hexagonal WSeS in P6̄m2; PBE+D3(BJ); computed max. energy gap near EF: 0.594 eV; computed E_LUMO − E_HOMO: 0.594 eV; vs expt.: WSeS (P3m1): optical gap 1.84 eV (film, 1 layer, photoluminescence band centre)
InGaAl2Sb4 in Cm, (010) surface, 11.0 Å film; revPBE+D3; electron affinity (EA): 3.85 eV
rammelsbergite (NiAs₂), substitutional manganese on the nickel site, 25% Mn doping; LDA; lattice parameter a: 4.972 Å; lattice constant b: 5.798 Å; length of lattice vector c: 3.188 Å; average distance from the dopant site to its 6 nearest neighbors: 2.298 Å; atomic volume change ΔΩ/Ω0: -1.692 %
trigonal AuNiPdSn(112̄0) surface in P3m1, 8.0 Å thin film; PBE (remark: doubtful: it includes the strain energy of another functional's geometry); surface energy per unit area: 0.90 J/m2
monoclinic SiO₂ in P2₁; PBE; closest atom–atom distance: 1.625 Å
Sn2S3Se in Pmc21, sheet, 2 layers; PBEsol+D3(BJ) (remark: doubtful); E_vac − E_VBM: 5.99 eV
Ni in Fm-3m, (110) surface, 11.2 Å film; PBE; surface energy per unit area: 2.30 J/m2; vs expt.: Ni (Fm-3m): mean surface energy 1.86 J/m² (in ultra high vacuum or helium)
cubic CsKAgGaF₆ in F4̄3m, substitutional rubidium on the cesium site, 1 out of 4; PET-OMat-S+D3(BJ) (machine-learned potential); energy of substitution: -0.03 eV
monoclinic Mo₃GeSi₅ in Cm; LDA (VWN); computed VBM–CBM gap: 0.00 eV
rhombohedral Cs₂O in R3̄m; HSE06; computed max. energy gap near EF: 1.370 eV; computed E_LUMO − E_HOMO: 1.370 eV; vs expt.: band gap 2.0 eV (approximate)
α-cristobalite-like CO2 in P41212; r²SCAN+D3(BJ); V/N: 7.4 Å3/atom; vs expt.: CO2 (Pa-3): volume 14.82 Å³/atom (150 K, diffraction)
rhombohedral K₂Ba₃Sr₃ in R3m; LDA (remark: doubtful: it includes the strain energy of another functional's geometry); E_form: 0.14 eV/atom
ZrOsP in P-62m, Ta substituting for Zr, 16.7% Ta; r2SCAN; lattice parameter a: 6.387 Å; length of lattice vector c: 3.872 Å; average distance from the dopant site to its 15 nearest neighbors: 2.959 Å; atomic volume change ΔΩ/Ω0: -1.256 %
orthorhombic Sn₂SiGeO₈ in Immm; rigid-ion Morse (force field); V/N: 10.4 Å3/atom
Hf₂InC MAX phase, neutral vacancy on the indium sublattice, 32 atoms per supercell, pure elements as reference; PBEsol; defect formation energy: 3.03 eV
cubic Mg₂Ge(111) surface, 3.7 Å thin film; rSCAN; E_vac − E_VBM: 3.69 eV
alpha-V₂O₅(010) surface in Pmmn, 11.6 Å thin film; PBEsol; E_vac − E_VBM: 6.66 eV
rhombohedral HfSiC₂(112̄0) surface in R3m, 6.6 Å thin film; HSE06@PBE; E_vac − E_VBM: 4.16 eV
tetragonal SrCaPBr(110) surface in P4/mmm, 6.1 Å thin film; HSE06; computed direct gap Eg,dir: 1.734 eV
hexagonal WMoTe₄ in P6̄m2, substitutional tantalum on the molybdenum site, 1 out of 4; vdW-DF-C09 (remark: doubtful: it includes the strain energy of another functional's geometry); energy of substitution: -0.15 eV
trigonal YBr in P3̄m1, freestanding sheet, number of layers: 2; r²SCAN+SOC; WF: 4.51 eV
orthorhombic PtNiSi₂(010) surface in Pmc2₁, 5.9 Å thin film; PBEsol; WF: 4.64 eV
TiGeSi in F222; PBEsol (remark: doubtful: it includes the strain energy of another functional's geometry); E_form: -0.57 eV/atom
orthorhombic Ga₄AlP₅(100) surface in Imm2, 7.8 Å thin film; PBEsol; electron affinity (EA): 4.20 eV